Formula & Space group & System & Method & Remark & Result & experiment \\
\hline
CeCuOTe & P4/nmm & (100) surface, film thickness 12.1 Å & PBEsol+SOC & doubtful & vacuum work function 2.50 eV & - \\
AuSnSb & P2$_{1}$3 & - & PET-OMat-S (machine-learned potential) & - & longitudinal acoustic velocity (polycrystalline average) 3.143 km/s; aggregate shear-wave velocity V$_{S}$ 1.286 km/s; Debye temperature (elastic) 146.9 K & - \\
TiPtSi$_{2}$ & Pmn2$_{1}$ & (100) surface, film thickness 8.0 Å & r2SCAN+SOC & doubtful: it includes the strain energy of another functional's geometry & E$_{surf}$ 1.15 J/m² & - \\
ordered Cs$_{0.8}$K$_{0.2}$Au & P4/mmm & (110) surface, film thickness 5.9 Å & r2SCAN & - & E$_{surf}$ 0.19 J/m² & - \\
Pt5AgSi & P4/mmm & - & r2SCAN & - & density of electronic states g(E) within roughly 0.4 eV on either side of the Fermi level 0.683 states/eV per atom & - \\
CoRe$_{2}$O$_{8}$ & P-3m1 & 2D form, number of layers: 2 & r2SCAN+rVV10 & - & vacuum work function 6.77 eV & - \\
α-cristobalite SiO$_{2}$ & - & point defect Se$_\text{Si}$, sublattice concentration 1/8 & HSE06 & - & calculated widest band gap in the vicinity of the Fermi level 5.393 eV; calculated E$_{LUMO}$ − E$_{HOMO}$ 5.393 eV & undoped SiO2 (amorphous): band gap 8.9 eV (approximate) \\
TaNiAl2 & - & (110) film, about 8 Å thick (on the ordered crystal's own axes) & r2SCAN & - & vacuum work function 4.41 eV & - \\
Hf2Nb2CN3 & P4/mmm & neutral Hf vacancy (next to 2 C and 4 N), 32-atom cell, from the pure elements & PBEsol & doubtful & defect formation energy 3.56 eV & - \\
RaO & P63/mmc & (11-20) surface, 7.8 Å film & PBEsol & - & E$_{surf}$ 0.39 J/m² & - \\
FeB & P-6m2 & - & PBEsol & - & density of electronic states g(E) within roughly 0.4 eV on either side of the Fermi level 0.518 states/eV per atom & - \\
Ta$_{2}$W$_{2}$S$_{7}$Te & P3m1 & point defect P$_\text{S}$ (site 5 of 7), sublattice concentration 1/21 & r2SCAN+D3(BJ) & doubtful & c-axis length 24.98 Å & - \\
WTi$_{2}$SnS$_{8}$ & C2/m & point defect v$_\text{Ti}^{×}$, supercell size: 36 atoms & PBEsol & - & density of electronic states g(E) within roughly 0.4 eV on either side of the Fermi level 0.379 states/eV per atom & - \\
ScIn$_{2}$AlN$_{4}$ & P3m1 & point defect Zn$_\text{Al}$, sublattice concentration 1/4 & SOGGA11 & doubtful: the moment doesn't fit the electron count, so bands are partly filled on this k-mesh & M$_{tot}$ per cell 0.747 μB; largest atomic spin magnetic moment 0.134 μB & - \\
ordered Hf$_{0.5}$Zr$_{0.5}$Re$_{2}$ & P6$_{3}$mc & - & PET-MAD-S 1.6 (machine-learned potential) & - & aggregate shear-wave velocity V$_{S}$ 1.580 km/s; Debye temperature (elastic) 205.7 K & - \\
alpha-RbN$_{3}$ & - & point defect Sr$_\text{Rb}$, sublattice concentration 1/8 & PBEsol & doubtful & M$_{tot}$ per cell 0.235 μB; largest atomic spin magnetic moment 0.008 μB & - \\
CaY$_{2}$SnO$_{6}$ & R3 & point defect In$_\text{Ca}$, sublattice concentration 1/4 & r2SCAN & - & a-axis length 5.686 Å; c-axis length 14.92 Å; average bond length at the dopant site (6 nearest neighbors) 2.311 Å; relative change in mean atomic volume 0.297 % & - \\
Ca$_{2}$CuO$_{3}$ & Immm & (100) surface, film thickness 9.7 Å & LDA & - & vacuum work function 3.03 eV & - \\
matlockite-type BaFBr & - & - & r2SCAN & - & a-axis length 4.523 Å; c-axis length 7.455 Å & a = 4.508 Å \\
ordered Zr$_{0.75}$Ti$_{0.25}$S$_{2}$ & - & point defect v$_\text{Zr}^{×}$ in a sheet, supercell size: 36 atoms & HISS & - & E$_{vac}$ − E$_{CBM}$ 5.19 eV & - \\
LaOAt & - & point defect Se$_\text{O}$ in a sheet, sublattice concentration 1/8 & LAK & - & ionization potential 6.00 eV & - \\
BaScAu & P4/nmm & (100) surface, film thickness 12.0 Å & r2SCAN & - & mean NN distance 2.908 Å; distance between the top and bottom atomic planes of the slab 10.23 Å; shortest nearest-neighbor distance 2.658 Å & - \\
Ta$_{3}$MoAs$_{3}$P & Cm & (010) surface, film thickness 8.4 Å & mBEEF & doubtful: it includes the strain energy of another functional's geometry & E$_{surf}$ 2.34 J/m² & - \\
Ti2TaMoCo12 & Fmm2 & - & optPBE-vdW & doubtful: it includes the strain energy of another functional's geometry & formation energy from the elements -0.15 eV per atom & - \\
Hf$_{3}$NbMo$_{2}$N$_{6}$ & R3 & point defect Ta$_\text{Nb}$, sublattice concentration 1/4 & v2-sregTM & - & density of electronic states g(E) within roughly 0.4 eV on either side of the Fermi level 0.278 states/eV per atom & - \\
PuPt & Cmcm & - & PBEsol & - & magnetization M 2.69 Bohr magnetons per atom & saturation moment per atom 0.1 μB (CrB type, approximate, magnetization) \\
Sr3NBi & P63/mmc & (11-20) surface, 14.5 Å film & PBEsol & - & vacuum work function 2.45 eV & - \\
Li$_{2}$PbF$_{6}$ & P-31m & (11-20) surface, film thickness 7.6 Å & PBEsol & - & mean NN distance 1.935 Å; distance between the top and bottom atomic planes of the slab 6.837 Å; shortest nearest-neighbor distance 1.703 Å & - \\
SnSi$_{6}$ & C2/m & point defect H$_\text{i}^{×}$, supercell size: 42 atoms, chemical potential limit: Si-rich & PET-OMat-S (machine-learned potential) & - & defect formation energy 1.28 eV & - \\
Ta$_{2}$WMoS$_{8}$ & P3m1 & point defect S$_\text{W}^{×}$, 48-atom supercell, referenced to the pure elements & r2SCAN+SOC & doubtful: it includes the strain energy of another functional's geometry & defect formation energy 6.44 eV & - \\
Pt$_{2}$Cu & Cmcm & - & WC & doubtful: it includes the strain energy of another functional's geometry & formation energy from the elements -0.10 eV per atom & - \\
Ta4Nb3 & R-3m & - & r2SCAN & - & density of electronic states g(E) within roughly 0.2 eV on either side of the Fermi level 1.311 states/eV per atom & - \\